Computed values

According to ADP (force field), ZrNb3 (Cmmm) (+2.4% biaxial strain in the (001) plane) (remark: doubtful: it relaxed to a cell whose proportions differ from the given one's by over 8%) has a V/N of 19.3 Å³/atom.

According to DFT (PBE), Cu3TeS3Cl (R3m) has a V/N of 20.6 Å³/atom. In the lab, Cu3TeS3Cl (R3m) shows a volume of 20.25 Å³/atom (diffraction).